First-principles data

| crystal | symmetry | system | method | V/N [A^3/atom] | expt. |
|---|---|---|---|---|---|
| Li3BeO(PO4) | P21 | - | r²SCAN | 9.0 | - |
| EuPtIn | Pnma, no. 62 | - | PBE | 23.8 | - |
| K$_3$TaTe$_4$ | I$\bar{4}$3m, no. 217 | - | r²SCAN | 39.5 | - |
| MnFePt$_2$ | I4/mmm, no. 139 | - | r2SCAN+rVV10 | 14.1 | - |
| NbIBr$_3$ | P$\bar{1}$, no. 2 | - | r2SCAN+rVV10 | 30.7 | - |
| TaS$_2$ | P$\bar{3}$m1, no. 164 | - | PBE | 22.2 | TaS2 (Fmm2): volume = 35.06 Å³/atom (diffraction) |
| TiFeNi$_2$ | P4/mmm, no. 123 | - | r²SCAN | 11.8 | - |
| Tl$_3$Fe$_2$Br$_2$Cl$_7$ | C2/m, no. 12 | - | r2SCAN+U+rVV10 | 25.4 | - |
| Cd2Mn5Fe2S10 | C2 | - | r2SCAN+rVV10 | 21.8 | - |
| Sr3Co2O5Cl2 | I4/mmm | - | r2SCAN+rVV10 | 15.0 | volume = 15.06 Å³/atom (diffraction) |
| Nb$_2$MoAu | Ama2, no. 40 | - | r²SCAN | 17.1 | - |
| Zr$_3$Rh$_5$ | Cmcm, no. 63 | - | r²SCAN | 16.4 | - |
| TlSr$_2$CoO$_5$ | P4/mmm, no. 123 | - | r2SCAN+U | 13.6 | - |
| CsFeCl$_4$ | I4$_1$/a, no. 88 | - | r2SCAN+rVV10 | 33.0 | CsFeCl4 (Pnma): volume = 32.85 Å³/atom (diffraction) |
| orthorhombic Na$_2$CrO$_4$ | Cmcm, no. 63 | - | PBE+U | 14.4 | volume = 13.84 Å³/atom (diffraction) |
| La$_2$IrSi$_2$ | P4/mbm, no. 127 | - | PBE | 21.2 | - |
| V$_2$WO$_6$ | P$\bar{3}$1m, no. 162 | - | r²SCAN | 10.1 | V2WO6 (P42/mnm): volume = 10.55 Å³/atom (diffraction) |
| NaSe | P$\bar{6}$2m, no. 189 | - | r²SCAN | 25.9 | - |
| BiOF | P6$_3$mc, no. 186 | - | r²SCAN | 14.1 | BiOF (P4/nmm): volume = 14.57 Å³/atom (diffraction) |
| PbNbS$_3$ | Pma2, no. 28 | - | r²SCAN | 23.5 | - |
| MnV2O7 | P63/m | - | r2SCAN+U | 15.1 | - |
| Tl$_2$Fe$_2$O$_5$ | P4/mmm, no. 123 | - | r2SCAN+U | 12.8 | - |
| NiAs-type IrSn | - | no spin | r²SCAN | 19.4 | IrSn (P63/mmc): volume = 19.05 Å³/atom (diffraction) |
| Ra$_3$As$_2$S$_8$ | C2/c, no. 15 | - | r²SCAN | 29.0 | - |
| Ca$_2$Sc$_3$Ge$_2$Si$_2$ | P2$_1$/c, no. 14 | - | PBE | 21.6 | - |
| Mn$_2$Co$_3$Sb$_2$ | R3m, no. 160 | - | r²SCAN | 14.5 | - |
| La$_4$PtSi$_2$ | I$\bar{4}$2d, no. 122 | - | r²SCAN | 28.5 | - |
| LuThTaO$_6$ | Cm, no. 8 | - | r2SCANh | 12.9 | - |
| Ra2FeMoO6 | P6_3mc | - | r²SCAN | 14.3 | - |
| cubic elpasolite Cs$_2$KYF$_6$ | - | - | r2SCAN+rVV10 | 20.5 | volume = 21.06 Å³/atom (diffraction) |
| Na$_8$LiTe | P4/nmm, no. 129 | no spin | PBE | 34.3 | - |
| MgAl$_2$H$_8$ | P2, no. 3 | - | vdW-DF-cx | 9.3 | - |